Simulation summary

Crystal; Space group; System; Method; Remark; Top optical phonon [cm-1]; expt.
SrYCd4; I-4m2; on the lattice of SrYGa4; r²SCAN; without LO-TO splitting; 275; -
V2Si; I4/mcm; -; GGA-PBEsol; without LO-TO splitting; 526; -
chalcopyrite CuBSe2; -; biaxially strained by -3% in the (100) plane; PET-OMat-S (machine-learned potential); without LO-TO splitting; 590; -
tetragonal Cd2AuZr; P4/mmm; lattice parameters set to ZrAuIn2 values; r²SCAN; without LO-TO splitting; 189; -
La4NiAl3; Pmm2; on the lattice of La4NiGa3; HSE; without LO-TO splitting; 345; -
CaZn7O8; P3m1; +1.5% biaxial strain in the (10-10) plane; r²SCAN; without LO-TO splitting; 553; -
rhombohedral MgB2SiO6; R-3; -; r²SCAN; without LO-TO splitting; 1266; -
MgCd2ZnSO3; Pm; -0.8% uniaxial strain along [010]; HSE12s; without LO-TO splitting; 545; -
orthorhombic Cu3AgRu2; Amm2; at a pressure of 3 GPa; r²SCAN; without LO-TO splitting; 239; -
orthorhombic NbTaHfC2; Imm2; biaxially strained by +2% in the (001) plane; GGA-PBEsol; without LO-TO splitting; 645; -
hexagonal ZnCaOSe; P6_3mc; -; r²SCAN; without LO-TO splitting; 606; -
tetragonal PbPt4; I4/m; -; HSE; without LO-TO splitting; 149; -
RuAl2; Fddd; +0.5% biaxial strain in the (100) plane; r²SCAN; without LO-TO splitting; 472; -
trigonal ZnCoSr2O2Se2; P3m1; -1.5% [11-20] uniaxial strain; CHGNet 0.3.0+D3(BJ) (machine-learned potential); "not the ground state; without LO-TO splitting"; 549; -
BiVO4; C2/m; on the lattice of InVO4; GGA-PBEsol; without LO-TO splitting; 939; unstrained BiVO4 (monoclinic scheelite (clinobisvanite), C2/c): highest zone-centre phonon 826 cm⁻¹ (powder, Raman spectroscopy)
rhombohedral ordered PbS0.5Te0.5; R-3m; at a pressure of 2 GPa; rVV10; without LO-TO splitting; 171; -
monoclinic Cu2SiS3; -; shear strain of +3.6% between the [010] and [100] directions; MACE-MPA-0 (machine-learned potential); without LO-TO splitting; 515; -
Cd2OS; P3m1; at 0.5 GPa; GGA-PBEsol; without LO-TO splitting; 415; -
hexagonal CuGdO2; P6_3/mmc; at a pressure of 1.5 GPa; PET-OMat-S (machine-learned potential); without LO-TO splitting; 709; -
AlTi2N MAX phase; -; -; r²SCAN; without LO-TO splitting; 600; -
orthorhombic Nb3B4; Immm; biaxially strained by -2.4% in the (100) plane; HISS; without LO-TO splitting; 870; -
Zn4SSe2Te; C2/m; -; r²SCAN; without LO-TO splitting; 223; -
orthorhombic Tl3ClBr2; Immm; -; GGA-PBEsol; without LO-TO splitting; 117; -
monoclinic ordered SrCd2Al0.5In0.5Si; C2; at a pressure of 0.5 GPa; PET-OMAD-S (machine-learned potential); without LO-TO splitting; 323; -